First-principles data

HSE06 predicts that orthorhombic CdTbKTe3 [Cmcm] has a highest vibration at Γ, without the longitudinal shift, in HSE06 of 166 cm⁻¹, a scattering efficiency of the strongest Raman line above 50 cm⁻¹ in HSE06 of 776.2 10⁻⁹ per cm and steradian, a scattering efficiency of all the Raman lines above 50 cm⁻¹, longitudinal ones aside, in HSE06 of 1987.1 10⁻⁹ per cm and steradian, a share of the strongest Raman line in the spectrum's area, in HSE06 of 39 % and a frequency of the strongest Raman line in HSE06 of 124 cm⁻¹.
HSE06+D3 predicts that Sb2S3 [R-3m] has a highest vibration at Γ, without the longitudinal shift, in HSE06 of 307 cm⁻¹, a share of the strongest infrared line in the strength of all, in HSE06 of 93 %, a strength of the strongest infrared line in HSE06 of 6200 km/mol per formula unit, a strength per volume of all the infrared lines in HSE06 of 57.77 km/mol per Å³ and a frequency of the strongest infrared line in HSE06 of 85 cm⁻¹.
HSE06 predicts that pyrochlore Zr2Gd2O7 has a highest vibration at Γ, without the longitudinal shift, in HSE06 of 779 cm⁻¹, a scattering efficiency of the strongest Raman line above 50 cm⁻¹ in HSE06 of 217.0 10⁻⁹ per cm and steradian, a scattering efficiency of all the Raman lines above 50 cm⁻¹, longitudinal ones aside, in HSE06 of 347.0 10⁻⁹ per cm and steradian, a share of the strongest Raman line in the spectrum's area, in HSE06 of 63 % and a frequency of the strongest Raman line in HSE06 of 301 cm⁻¹.
HSE06 predicts that full-Heusler BiAuSr2 has a highest vibration at Γ, without the longitudinal shift, in HSE06 of 115 cm⁻¹, a strength of the strongest infrared line in HSE06 of 767 km/mol per formula unit, a strength per volume of all the infrared lines in HSE06 of 6.07 km/mol per Å³, a share of the strongest infrared line in the strength of all, in HSE06 of 99 % and a frequency of the strongest infrared line in HSE06 of 96 cm⁻¹.
HSE06 gives triclinic ZnCu2SiSeS3 [P1] a highest vibration at Γ, without the longitudinal shift, in HSE06 of 497 cm⁻¹, a strength of the strongest infrared line in HSE06 of 534 km/mol per formula unit, a strength per volume of all the infrared lines in HSE06 of 14.32 km/mol per Å³, a share of the strongest infrared line in the strength of all, in HSE06 of 24 % and a frequency of the strongest infrared line in HSE06 of 491 cm⁻¹.
HSE06 gives cubic ZrBa6O8 [Fm-3m] a highest vibration at Γ, without the longitudinal shift, in HSE06 of 554 cm⁻¹, a strength of the strongest infrared line in HSE06 of 4234 km/mol per formula unit, a strength per volume of all the infrared lines in HSE06 of 37.09 km/mol per Å³ and a share of the strongest infrared line in the strength of all, in HSE06 of 37 %.
HSE06 predicts that rhombohedral YGd3O6 [R-3] has a highest vibration at Γ, without the longitudinal shift, in HSE06 of 609 cm⁻¹, a strength of the strongest infrared line in HSE06 of 2916 km/mol per formula unit, a strength per volume of all the infrared lines in HSE06 of 52.38 km/mol per Å³, a share of the strongest infrared line in the strength of all, in HSE06 of 36 % and a frequency of the strongest infrared line in HSE06 of 304 cm⁻¹.
HSE06 predicts that BaCu3Sn4O12 [Im-3] has a highest vibration at Γ, without the longitudinal shift, in HSE06 of 673 cm⁻¹, a scattering efficiency of the strongest Raman line above 50 cm⁻¹ in HSE06 of 24.5 10⁻⁹ per cm and steradian, a scattering efficiency of all the Raman lines above 50 cm⁻¹, longitudinal ones aside, in HSE06 of 83.8 10⁻⁹ per cm and steradian and a share of the strongest Raman line in the spectrum's area, in HSE06 of 29 %.
HSE06 predicts that trigonal ScAgSe2 [P-3m1] has a highest vibration at Γ, without the longitudinal shift, in HSE06 of 276 cm⁻¹, a scattering efficiency of the strongest Raman line above 50 cm⁻¹ in HSE06 of 1673.1 10⁻⁹ per cm and steradian, a scattering efficiency of all the Raman lines above 50 cm⁻¹, longitudinal ones aside, in HSE06 of 2694.1 10⁻⁹ per cm and steradian, a share of the strongest Raman line in the spectrum's area, in HSE06 of 62 % and a frequency of the strongest Raman line in HSE06 of 177 cm⁻¹.
HSE06 gives orthorhombic NiTeO3 [Pnma] a highest vibration at Γ, without the longitudinal shift, in HSE06 of 719 cm⁻¹, a scattering efficiency of the strongest Raman line above 50 cm⁻¹ in HSE06 of 853.4 10⁻⁹ per cm and steradian, a scattering efficiency of all the Raman lines above 50 cm⁻¹, longitudinal ones aside, in HSE06 of 2087.6 10⁻⁹ per cm and steradian, a share of the strongest Raman line in the spectrum's area, in HSE06 of 41 % and a frequency of the strongest Raman line in HSE06 of 657 cm⁻¹.
HSE06 gives YRuO3 [Pnma] a highest vibration at Γ, without the longitudinal shift, in HSE06 of 677 cm⁻¹, a strength of the strongest infrared line in HSE06 of 818 km/mol per formula unit, a strength per volume of all the infrared lines in HSE06 of 69.57 km/mol per Å³, a share of the strongest infrared line in the strength of all, in HSE06 of 21 % and a frequency of the strongest infrared line in HSE06 of 577 cm⁻¹.
HSE06 predicts that tetragonal AlCd2AgS4 [I-42m] has a highest vibration at Γ, without the longitudinal shift, in HSE06 of 428 cm⁻¹, a strength of the strongest infrared line in HSE06 of 922 km/mol per formula unit, a strength per volume of all the infrared lines in HSE06 of 13.73 km/mol per Å³, a share of the strongest infrared line in the strength of all, in HSE06 of 36 % and a frequency of the strongest infrared line in HSE06 of 428 cm⁻¹.
HSE06 gives tetragonal GaCuGeS4 [I-4] a highest vibration at Γ, without the longitudinal shift, in HSE06 of 409 cm⁻¹, a strength of the strongest infrared line in HSE06 of 633 km/mol per formula unit, a strength per volume of all the infrared lines in HSE06 of 12.57 km/mol per Å³ and a share of the strongest infrared line in the strength of all, in HSE06 of 35 %.
HSE06+D3 predicts that Ca(OH)Cl [P63mc] has a highest vibration at Γ, without the longitudinal shift, in HSE06 of 3814 cm⁻¹, a share of the strongest infrared line in the strength of all, in HSE06 of 33 %, a strength of the strongest infrared line in HSE06 of 479 km/mol per formula unit and a strength per volume of all the infrared lines in HSE06 of 23.58 km/mol per Å³.
HSE06 gives rhombohedral Cd4HgTe5 [R3m] a highest vibration at Γ, without the longitudinal shift, in HSE06 of 158 cm⁻¹, a strength of the strongest infrared line in HSE06 of 497 km/mol per formula unit, a strength per volume of all the infrared lines in HSE06 of 3.78 km/mol per Å³, a share of the strongest infrared line in the strength of all, in HSE06 of 37 % and a frequency of the strongest infrared line in HSE06 of 136 cm⁻¹.
HSE06 predicts that cubic Ni3Sb4O6F6 [I-43m] has a highest vibration at Γ, without the longitudinal shift, in HSE06 of 733 cm⁻¹, a strength of the strongest infrared line in HSE06 of 3591 km/mol per formula unit, a strength per volume of all the infrared lines in HSE06 of 32.95 km/mol per Å³, a share of the strongest infrared line in the strength of all, in HSE06 of 41 % and a frequency of the strongest infrared line in HSE06 of 733 cm⁻¹.
HSE06+D3 gives hexagonal BaOHI [P63mc] a highest vibration at Γ, without the longitudinal shift, in HSE06 of 3775 cm⁻¹, a share of the strongest infrared line in the strength of all, in HSE06 of 40 %, a strength of the strongest infrared line in HSE06 of 446 km/mol per formula unit and a strength per volume of all the infrared lines in HSE06 of 11.19 km/mol per Å³.
HSE06 predicts that CaPbTi2O6 [Amm2] has a highest vibration at Γ, without the longitudinal shift, in HSE06 of 847 cm⁻¹, a strength of the strongest infrared line in HSE06 of 3424 km/mol per formula unit, a strength per volume of all the infrared lines in HSE06 of 99.77 km/mol per Å³, a share of the strongest infrared line in the strength of all, in HSE06 of 27 % and a frequency of the strongest infrared line in HSE06 of 290 cm⁻¹.
HSE06 predicts that tetragonal Al2CuAgTe4 [I-4] has a highest vibration at Γ, without the longitudinal shift, in HSE06 of 324 cm⁻¹, a strength of the strongest infrared line in HSE06 of 614 km/mol per formula unit, a strength per volume of all the infrared lines in HSE06 of 7.15 km/mol per Å³, a share of the strongest infrared line in the strength of all, in HSE06 of 37 % and a frequency of the strongest infrared line in HSE06 of 317 cm⁻¹.
HSE06 predicts that GaAl7O12 [R-3] has a highest vibration at Γ, without the longitudinal shift, in HSE06 of 806 cm⁻¹, a strength of the strongest infrared line in HSE06 of 4809 km/mol per formula unit, a strength per volume of all the infrared lines in HSE06 of 94.98 km/mol per Å³, a share of the strongest infrared line in the strength of all, in HSE06 of 29 % and a frequency of the strongest infrared line in HSE06 of 552 cm⁻¹.
HSE06+D3 gives rhombohedral PbSiO3 [R-3] a highest vibration at Γ, without the longitudinal shift, in HSE06 of 824 cm⁻¹, a share of the strongest infrared line in the strength of all, in HSE06 of 50 %, a strength of the strongest infrared line in HSE06 of 2454 km/mol per formula unit, a strength per volume of all the infrared lines in HSE06 of 72.86 km/mol per Å³ and a frequency of the strongest infrared line in HSE06 of 595 cm⁻¹.
HSE06+D3 gives InGaN2 [I-42d] a highest vibration at Γ, without the longitudinal shift, in HSE06 of 682 cm⁻¹, a scattering efficiency of the strongest Raman line above 50 cm⁻¹ in HSE06 of 142.1 10⁻⁹ per cm and steradian, a share of the strongest Raman line in the spectrum's area, in HSE06 of 41 % and a scattering efficiency of all the Raman lines above 50 cm⁻¹, longitudinal ones aside, in HSE06 of 349.7 10⁻⁹ per cm and steradian.
HSE06+D3 predicts that orthorhombic ZnO2H2 [P212121] has a highest vibration at Γ, without the longitudinal shift, in HSE06 of 3420 cm⁻¹, a share of the strongest infrared line in the strength of all, in HSE06 of 28 %, a strength of the strongest infrared line in HSE06 of 1223 km/mol per formula unit, a strength per volume of all the infrared lines in HSE06 of 85.75 km/mol per Å³ and a frequency of the strongest infrared line in HSE06 of 3346 cm⁻¹.
HSE06 predicts that monoclinic Mg2Ag2TeO6 [C2/m] has a highest vibration at Γ, without the longitudinal shift, in HSE06 of 710 cm⁻¹, a strength of the strongest infrared line in HSE06 of 1272 km/mol per formula unit, a strength per volume of all the infrared lines in HSE06 of 35.16 km/mol per Å³, a share of the strongest infrared line in the strength of all, in HSE06 of 24 % and a frequency of the strongest infrared line in HSE06 of 643 cm⁻¹.
HSE06+D3 predicts that rhombohedral WS2 [R3m] has a highest vibration at Γ, without the longitudinal shift, in HSE06 of 463 cm⁻¹, a scattering efficiency of the strongest Raman line above 50 cm⁻¹ in HSE06 of 2587.7 10⁻⁹ per cm and steradian, a share of the strongest Raman line in the spectrum's area, in HSE06 of 56 % and a scattering efficiency of all the Raman lines above 50 cm⁻¹, longitudinal ones aside, in HSE06 of 4581.7 10⁻⁹ per cm and steradian. In the lab, WS2 (P63/mmc) shows a highest zone-centre phonon of 438 cm⁻¹ (at 300 K, by infrared reflectance, on a pressed pellet).
HSE06+D3 predicts that orthorhombic Cd3I2 [Fddd] has a highest vibration at Γ, without the longitudinal shift, in HSE06 of 213 cm⁻¹.
HSE06 predicts that Tm2Mn2O7 [Fd-3m] has a highest vibration at Γ, without the longitudinal shift, in HSE06 of 753 cm⁻¹, a scattering efficiency of the strongest Raman line above 50 cm⁻¹ in HSE06 of 717.7 10⁻⁹ per cm and steradian, a scattering efficiency of all the Raman lines above 50 cm⁻¹, longitudinal ones aside, in HSE06 of 1280.4 10⁻⁹ per cm and steradian, a share of the strongest Raman line in the spectrum's area, in HSE06 of 56 % and a frequency of the strongest Raman line in HSE06 of 535 cm⁻¹. Measurements on it find a highest zone-centre phonon of 597 cm⁻¹ (powder, Raman).
HSE06 predicts that triclinic Cu3K2Ge5O14 [P-1] has a highest vibration at Γ, without the longitudinal shift, in HSE06 of 909 cm⁻¹.
HSE06 gives rhombohedral IrMg3O6 [R-3] a highest vibration at Γ, without the longitudinal shift, in HSE06 of 811 cm⁻¹, a strength of the strongest infrared line in HSE06 of 2835 km/mol per formula unit, a strength per volume of all the infrared lines in HSE06 of 93.44 km/mol per Å³, a share of the strongest infrared line in the strength of all, in HSE06 of 28 % and a frequency of the strongest infrared line in HSE06 of 620 cm⁻¹.
HSE06 predicts that monoclinic MgAg2GeO4 [Pc] has a highest vibration at Γ, without the longitudinal shift, in HSE06 of 797 cm⁻¹, a strength of the strongest infrared line in HSE06 of 573 km/mol per formula unit, a strength per volume of all the infrared lines in HSE06 of 34.57 km/mol per Å³ and a share of the strongest infrared line in the strength of all, in HSE06 of 15 %.
HSE06 gives tetragonal MnGeO4 [I41md] a highest vibration at Γ, without the longitudinal shift, in HSE06 of 841 cm⁻¹, a strength of the strongest infrared line in HSE06 of 1922 km/mol per formula unit, a strength per volume of all the infrared lines in HSE06 of 127.63 km/mol per Å³ and a share of the strongest infrared line in the strength of all, in HSE06 of 27 %.
HSE06 gives tetragonal BiSr4NTe [I4mm] a highest vibration at Γ, without the longitudinal shift, in HSE06 of 323 cm⁻¹, a strength of the strongest infrared line in HSE06 of 2491 km/mol per formula unit, a strength per volume of all the infrared lines in HSE06 of 19.11 km/mol per Å³, a share of the strongest infrared line in the strength of all, in HSE06 of 59 % and a frequency of the strongest infrared line in HSE06 of 301 cm⁻¹.